DFT results

r²SCAN predicts that rock-salt LuBi in Fm-3m has an E_form of -0.91 eV/atom.
As measured, Bi2(SeO3)2(SeO4) (C2/c) has a volume of 14.59 Å³/atom (173 K, diffraction). r2SCAN+rVV10 predicts that Bi2(SeO3)2(SeO4) in C2/c has an average volume per atom of 14.5 A^3/atom.
r²SCAN predicts that MgZn2Te3 in Cc has a calculated band gap of 2.15 eV.
r²SCAN predicts that Fe6Ga2N in P4/mmm has a calculated band gap of 0.00 eV.
r²SCAN gives Mn3Co4Ge in I4/mmm (face: (1 0 0)) a (100) surface energy (lowest-energy termination) of 1.61 J m-2 and a Φ_(100) (most stable termination) of 4.26 eV.
r²SCAN predicts that Li18AgTa17O36 in Amm2 has a modulus of rigidity (G) of 104 GPa and a Young's modulus E of 258 GPa.
r2SCAN+rVV10 predicts that the Sc3InS (102) surface in Pnma has a surface energy per unit area of 1.39 J m-2.
r²SCAN predicts that YZr2P3 in Immm has a calculated band gap of 0.00 eV.
r2SCANh gives Zn7PdIn16O32 in P-43m a calculated band gap of 1.79 eV.
Experiment gives BiNbO4 (phase not stated) a band gap of 3.5 eV. G₀W₀@r2SCAN gives BiNbO4 in Pbcn a calculated QP gap at the G0W0 level of 3.93 eV.
r²SCAN gives Ag8Mg3Ga4MoF28 in Pm a mass per unit volume of 5.33 g/cm³, an E_compound − E_competing phases of 65 meV/atom and an atomization energy per atom of 4.02 eV/atom.
r²SCAN gives Mg2Pt in Fd-3m a modulus of rigidity (G) of 34 GPa and a Young's modulus E of 90 GPa.